Q: What does r²SCAN+rVV10 give for cubic Sc3AsSe3 in Pm-3m, #221?
A: The G is 54 GPa and the Young modulus is 133 GPa.

Task: estimate the DFT (r2SCAN) result for alpha-MnAs in P63/mmc.
Answer: G 44 GPa and Young modulus 110 GPa

Task: estimate the r²SCAN+rVV10 result for NbTe4 in P4/ncc.
Answer: G 26 GPa and Young modulus 64 GPa

Q: What does DFT (r2SCAN) give for orthorhombic cerium hafnium oxide Ce2HfO5 in Pnma, #62?
A: The G is 57 GPa and the Young modulus is 147 GPa.

Q: What does DFT (r2SCAN) give for tetragonal Ba5Sr2O5(O2)2 in I4/mmm, #139?
A: The G is 40 GPa and the Young modulus is 103 GPa.

Task: estimate the r²SCAN+rVV10 result for trigonal zinc selenide ZnSe in P-3m1, #164.
Answer: G 9 GPa and Young modulus 23 GPa
In the lab, ZnSe (F-43m) shows a shear modulus of 29.1 GPa and a Young's modulus of 70 GPa.

Task: estimate the DFT (r2SCAN) result for Co2ZnSi in P4/mmm.
Answer: G 107 GPa and Young modulus 273 GPa

Q: What does DFT-PBEsol give for MgHfAs2 in R-3m?
A: The G is 46 GPa and the Young modulus is 116 GPa.

Task: estimate the r²SCAN+U+rVV10 result for CaMg7Ni2O10 in C2/m.
Answer: G 123 GPa and Young modulus 297 GPa

Q: What does DFT (r2SCAN) give for tetragonal RbKLi2Mn4As4 in P4/nmm, #129?
A: The G is 24 GPa and the Young modulus is 57 GPa.

Q: What does DFT (r2SCAN) give for RbScF4 in Cmc21?
A: The G is 18 GPa and the Young modulus is 45 GPa.

Q: What does DFT (r2SCAN) give for trigonal Hf9Si8N16 in P31m, #157?
A: The G is 90 GPa and the Young modulus is 231 GPa.

Task: estimate the DFT (r2SCAN) result for Te20O41 in P1.
Answer: G 27 GPa and Young modulus 61 GPa

Task: estimate the DFT (r2SCAN) result for ReZn5Al in Immm.
Answer: G 70 GPa and Young modulus 179 GPa

Task: estimate the r²SCAN+rVV10 result for hexagonal cesium yttrium oxide CsYO2 in P63/mmc, #194.
Answer: G 46 GPa and Young modulus 118 GPa

Task: estimate the DFT (r2SCAN) result for orthorhombic chromium zirconium vanadium oxide CrZr2V2O12 in Pbcn, #60.
Answer: G 27 GPa and Young modulus 66 GPa

Q: What does r²SCAN+rVV10 give for orthorhombic (CO2)(SO2F2) in Cmm2, #35?
A: The G is 7 GPa and the Young modulus is 17 GPa.

Q: What does DFT (r2SCAN) give for RbZr5ON5 in P21/m?
A: The G is 87 GPa and the Young modulus is 224 GPa.

Q: What does r²SCAN+rVV10 give for Rh3SnBi2 in P6/mmm?
A: The G is 44 GPa and the Young modulus is 119 GPa.

Q: What does DFT (r2SCAN) give for tetragonal hafnium aluminum germanide HfAl2Ge in I4/mmm, #139?
A: The G is 73 GPa and the Young modulus is 182 GPa.

Q: What does r²SCAN+rVV10 give for monoclinic lead bismuth magnesium telluride PbBi15Mg8Te32 in Cm, #8?
A: The G is 18 GPa and the Young modulus is 46 GPa.

Q: What does DFT (r2SCAN) give for Lu4Mn4B13C3 in Pm?
A: The G is 192 GPa and the Young modulus is 443 GPa.

Q: What does DFT (r2SCAN) give for tetragonal tantalum tungsten silicide Ta4WSi3 in I4/mcm, #140?
A: The G is 131 GPa and the Young modulus is 332 GPa.

Q: What does DFT (r2SCAN) give for monoclinic nickel manganese molybdenum nitride Ni3Mn2Mo3N8 in Cm, #8?
A: The G is 139 GPa and the Young modulus is 355 GPa.